Crystal	Space group	Case	Functional	Remark	Calculated band gap [eV]	lab value
FrTl2Cl3 (100) surface	I4/mmm, No. 139	4.7 Å thick film	mBEEF	-	4.08	-
In3GaAl4SbAs7	Pm	-	GW (G₀W₀@r²SCAN)	-	0.91	-
potassium tetrachloroaurate	P2_1/c, No. 14	-	DFT (r2SCAN)	-	1.66	-
MnAsSe4	C2/m, No. 12	two-dimensional (2D) nanosheet, number of layers: 1	DFT (LDA)	-	0.00	-
Rb2Cd2OSe2 (010) surface	C2/m, No. 12	10.6 Å thick film	hybrid DFT (HSE06)	-	2.43	-
LuPb2	I4/mmm, No. 139	-	HISS	-	0.00	-
Ir3Ni (110) surface	P4/mmm, No. 123	7.6 Å thick film	HISS	-	0.00	-
SrIrBN	P4/nmm	-	hybrid DFT (HSE06)	-	0.00	-
MnFeGa	I4mm	-	DFT (r2SCAN)	doubtful: it relaxed to a cell whose proportions differ from the given one's by over 8%	0.00	-
rubidium metavanadate	Pbcm, No. 57	-	hybrid DFT (HSE06)	-	4.62	band gap 3.1 eV (powder, 295 K, diffuse reflectance)
Rb2Li2PbO4 (010) surface	C2/m, No. 12	6.9 Å thick film	HISS	-	2.71	-
B1 zinc oxide (110) surface	-	9.1 Å thick film	HSE03	-	1.30	bulk ZnO (phase not stated): band gap 3.2 eV (near room temperature)
Sr3CoC3N3 (0001) surface	P6_3/m, No. 176	10.7 Å thick film	GAM	doubtful: the gap is so narrow that the bands may be crossed or inverted	0.03	-
BaMg2AgSi (100) surface	I4mm, No. 107	4.5 Å thick film	HSEsol	-	0.00	-
MnPt7Ge2 (100) surface	I4/mmm, No. 139	3.9 Å thick film	PBEsol+DMFT	-	0.00	-
SrMnSi	-	(100) film, about 10 Å thick (on the ordered crystal's own axes)	hybrid DFT (HSE06)	-	0.00	-